When SrCu₂Sb₂ (space group #129) is calculated with r2SCAN, the volume is 22.5 Å³ per atom.
We ran MACE-MPA-0 (machine-learned potential) on PtCuSn2 (space group Pnnm) and found that its volume is 20.1 Å³ per atom.
We ran PBE on NaLaHfZrO₆ (space group #82) and found that its volume is 13.6 Å³ per atom.
When HfAlN₂ (space group #164) is calculated with PET-OMat-S (machine-learned potential), the volume is 10.4 Å³ per atom.
When ordered Sn₀.₂₅Si₀.₂₅Ge₀.₅ (space group #122) is calculated with PET-OMAD-S (machine-learned potential), the volume is 24.5 Å³ per atom.
When Co2GeSi (space group P21) is calculated with SevenNet-l3i5 (machine-learned potential), the volume is 11.7 Å³ per atom.
We ran PBE+D3(BJ) on ZrPCl (space group P3m1) and found that its volume is 22.9 Å³ per atom.
When SnGeSb₂Te₅ (space group #8) is calculated with PBE, the volume is 33.5 Å³ per atom.
When ZrTaNb₂N₄ (space group #156) is calculated with PBEsol, the volume is 10.7 Å³ per atom.
We ran r2SCAN on zircon-type LuVO₄ and found that its volume is 12.7 Å³ per atom. As measured, it has a volume of 12.80 Å³/atom (298 K, diffraction).
When wurtzite MgSe is calculated with PW91, the volume is 27.5 Å³ per atom.
When TlGaTe₂ (space group #140) is calculated with PBEsol, the volume is 29.3 Å³ per atom. In the lab, TlGaTe2 (I4/mcm) shows a volume of 30.48 Å³/atom (diffraction).